Q: What does PBE+D3(BJ) give for NbSSe (No. 187) (+1.5% uniaxial strain along [1-100])?
A: The average strain perpendicular to the loading direction is -0.340 %.

Task: estimate the RPBE+D3(BJ) result for BiSb3S2Te4 (R3m) (-1.2% biaxial strain in the (001) plane).
Answer: calculated band gap E<sub>g</sub> 0.00 eV

Task: estimate the DFT-PBEsol result for a nanosheet of TiSnSe<sub>4</sub> (+0.75% biaxial strain in its plane).
Answer: E<sub>vac</sub> − E<sub>F</sub> 5.86 eV

Task: estimate the DFT (LDA) result for Mn<sub>2</sub>SSe (No. 99) (+0.5% biaxial strain in the (001) plane).
Answer: maximum spin magnetic moment on a single atom 3.675 Bohr magnetons

Task: estimate the DFT-PBEsol result for Hf<sub>3</sub>ScTi<sub>4</sub>Si<sub>8</sub> (No. 6) (+0.8% biaxial strain in the (001) plane).
Answer: distance from Hf to its farthest first-shell neighbor 2.886 Å and strain perpendicular to the (001) plane -0.423 %

Task: estimate the DFT-r2SCAN result for Sn2SeTe (P4/mmm) (on the lattice of Ge2SeTe).
Answer: calculated band gap E<sub>g</sub> 0.00 eV

Q: What does PET-MAD-S 1.6 (machine-learned potential) give for In<sub>3</sub>AlB<sub>2</sub>P<sub>6</sub> (No. 8) (remark: without LO-TO splitting)?
A: The highest phonon wavenumber at q = 0 (without LO–TO splitting) is 661 cm-1.

Task: estimate the DFT-PBEsol result for LiNbO<sub>2</sub> (No. 194) (-3.6% uniaxial strain along [0001], other dimensions held).
Answer: mean nearest-neighbour distance 2.071 Å, min. Li–1NN distance 2.057 Å and distance from Li to its farthest first-shell neighbor 2.057 Å

Q: What does revPBE give for fluorite CdF2 (Fm-3m) (on the lattice of CaF2) (remark: without LO-TO splitting)?
A: The highest phonon wavenumber at q = 0 (without LO–TO splitting) is 261 cm-1.
Experimentally, unstrained CdF2 (Fm-3m) has a highest zone-centre phonon of 315 cm⁻¹ (300 K, Raman scattering).

Q: What does DFT-PBE give for Hf4CN3 (Pm-3m)?
A: The average volume per atom is 11.9 Å3/atom.

Task: estimate the PET-MAD-S 1.6 (machine-learned potential) result for CuAu-ordered GaAlN<sub>2</sub> (remark: without LO-TO splitting).
Answer: highest phonon wavenumber at q = 0 (without LO–TO splitting) 697 cm-1

Q: What does DFT-PBE give for CaPbF<sub>4</sub> (No. 166)?
A: The electron effective mass is 0.58 m0.

Q: What does DFT-PBE give for CaPd<sub>2</sub>Si<sub>2</sub> (No. 139)?
A: The density is 5.800 g/cc, the mean nearest-neighbour distance is 2.590 Å, the lattice constant a is 4.226 Å, the c-axis length is 9.909 Å and the average nearest-neighbor distance at the 16-coordinate Ca site is 3.238 Å.
As measured, CaPd2Si2 (I4/mmm) has a = 4.22, c = 9.77 Å.

Task: estimate the GW (G0W0@PBE) result for SrTiO<sub>3</sub> (No. 99).
Answer: calculated minimum direct energy gap 3.794 eV
Experimentally, SrTiO3 (perovskite, Pm-3m) has a smallest direct gap of 3.75 eV (ellipsometry).

Task: estimate the DFT-PBE result for Hf1 Mo2 N4 W1 (P2/m) (+1% (100) biaxial strain).
Answer: lattice constant a 4.958 Å, unit-cell parameter b 2.955 Å, c-axis length 5.834 Å, density 11.86 g/cc, mean nearest-neighbour distance 2.203 Å and min. N–1NN distance 2.179 Å

Q: What does PET-OMat-S+D3(BJ) (machine-learned potential) give for BiSbTe<sub>3</sub> (No. 8) (Cm order with 41% unlike pairs)?
A: The bulk modulus B is 36 GPa.